DFT results

r²SCAN predicts that a tetragonal BaSc$_{2}$As$_{2}$(100) slab (I4/mmm) (4.4 Å thick film) has an ionization potential of 3.11 eV.
LDA gives a monoclinic ordered NaCl$_{0.8}$Br$_{0.2}$(110) slab (C2/m) (3.8 Å thick film) an ionization potential of 6.73 eV.
N12-SX gives a thin (11$\bar{2}$0)-oriented layer of KBaBi (thickness ≈ 12 Å) an ionization potential of 2.25 eV.
r2SCAN+D3(BJ) gives a 2D sheet of trigonal Mg$_{2}$Al$_{2}$S$_{2}$Se$_{3}$ (P$\bar{3}$m1) (2 monolayers) an ionization potential of 5.05 eV.
HISS+SOC predicts that the (11-20) surface of MgHg3S3Se (R3m) (6.3 Å film) has an ionization potential of 6.39 eV.
LDA predicts that a monoclinic ordered TlCl$_{0.6}$Br$_{0.4}$(010) slab (C2/m) (8.8 Å thick film) has an ionization potential of 5.66 eV.
GGA-PBEsol predicts that an orthorhombic In$_{3}$Al$_{2}$N$_{2}$P$_{3}$(010) slab (Imm2) (7.7 Å thick film) has an ionization potential of 4.82 eV.
GGA-PBEsol gives the (100) surface of CaSnO3 (Pnma) (11.4 Å film) an ionization potential of 6.29 eV. In the lab, CaSnO3 (Pnma) shows an ionisation energy of 8.305 eV (film, 12 nm, in situ UPS).
PBEsol+U predicts that a cubic K$_{2}$NiF$_{6}$(110) slab (Fm$\bar{3}$m) (5.7 Å thick film) has an ionization potential of 8.33 eV.
HSE gives a tetragonal CaAgAsO$_{4}$(100) slab (I$\bar{4}$) (8.4 Å thick film) an ionization potential of 6.82 eV.
r²SCAN predicts that a rhombohedral BaSrNCl(11$\bar{2}$0) slab (R3m) (11.8 Å thick film) has an ionization potential of 2.33 eV.
GGA-PBEsol gives a trigonal SrAg$_{2}$Te$_{2}$(11$\bar{2}$0) slab (P$\bar{3}$m1) (6.9 Å thick film) an ionization potential of 4.29 eV.
HSE gives a monoclinic NbVO$_{5}$(010) slab (P2$_{1}$/m) (7.4 Å thick film) an ionization potential of 7.98 eV.
r²SCAN predicts that a monoclinic In$_{4}$GaP$_{2}$As$_{3}$(100) slab (C2) (18.7 Å thick film) has an ionization potential of 4.74 eV.
HSE gives a thin (100)-oriented layer of Fr$_{4}$OCl$_{2}$ (thickness t ≈ 14 Å (ordered-cell indices), Cs substitution at the outermost Fr sites) an ionization potential of 2.75 eV.
HISS predicts that an orthorhombic Cd$_{3}$Se$_{2}$Te(100) slab (Imm2) (13.2 Å thick film) has an ionization potential of 6.37 eV.
HISS gives a trigonal Ga$_{3}$As$_{2}$Sb(10$\bar{1}$0) slab (P31m) (18.5 Å thick film) an ionization potential of 5.22 eV.
TASK gives a monoclinic LaInO$_{3}$(010) slab (P2$_{1}$/m) (8.2 Å thick film) an ionization potential of 5.19 eV.
HSE predicts that the (11-20) surface of CdZn2Se2Te (P3m1) (6.3 Å film) has an ionization potential of 6.09 eV.
PBEsol+D3(BJ) gives an orthorhombic Na$_{5}$InO$_{4}$(001) slab (Pmmn) (10.9 Å thick film) an ionization potential of 4.20 eV.
vdW-DF2 predicts that an orthorhombic SrAu$_{2}$SnS$_{4}$(100) slab (I222) (12.9 Å thick film) has an ionization potential of 5.98 eV.
HSE predicts that a trigonal SnTe$_{2}$(0001) slab (P$\bar{3}$m1) (5.7 Å thick film) has an ionization potential of 5.92 eV.
TASK predicts that a tetragonal Ba$_{2}$HfS$_{2}$Se$_{2}$(001) slab (I4/mmm) (16.2 Å thick film) has an ionization potential of 4.76 eV.
HISS gives an orthorhombic Cu$_{2}$CdSiS$_{2}$Se$_{2}$(110) slab (Fmm2) (8.3 Å thick film) an ionization potential of 6.53 eV.
mBEEF predicts that an orthorhombic AgSbS(100) slab (Pnma) (6.2 Å thick film) has an ionization potential of 5.03 eV.
LDA gives an orthorhombic BiSeI(010) slab (Pnma) (8.5 Å thick film) an ionization potential of 6.01 eV. When BiSeI (Pnma) is measured, the ionisation energy is 6.3 eV (approximate; BiOI contamination observed on sample surface).
SG4 predicts that an orthorhombic Rb$_{2}$CdO$_{2}$(001) slab (Pbcn) (9.4 Å thick film) has an ionization potential of 3.03 eV.
HSE predicts that a trigonal Na$_{2}$LiCoH$_{6}$(11$\bar{2}$0) slab (P$\bar{3}$m1) (7.5 Å thick film) has an ionization potential of 6.07 eV.
HSE03 gives a 2D sheet of monoclinic MgMoF$_{6}$ (C2/m) (2 monolayers) an ionization potential of 7.53 eV.
LDA gives a thin (010)-oriented layer of HgGa$_{2}$Se$_{2}$ (film thickness ca. 9 Å, Miller–Bravais indices {11-20} in the underlying hexagonal lattice) an ionization potential of 5.08 eV.
HSE gives a monoclinic Pb$_{3}$SnSSe$_{3}$(010) slab (Cm) (4.2 Å thick film) an ionization potential of 5.10 eV.
GGA-PBEsol predicts that a tetragonal CdO(101) slab (I4/mcm) (8.0 Å thick film) has an ionization potential of 5.39 eV.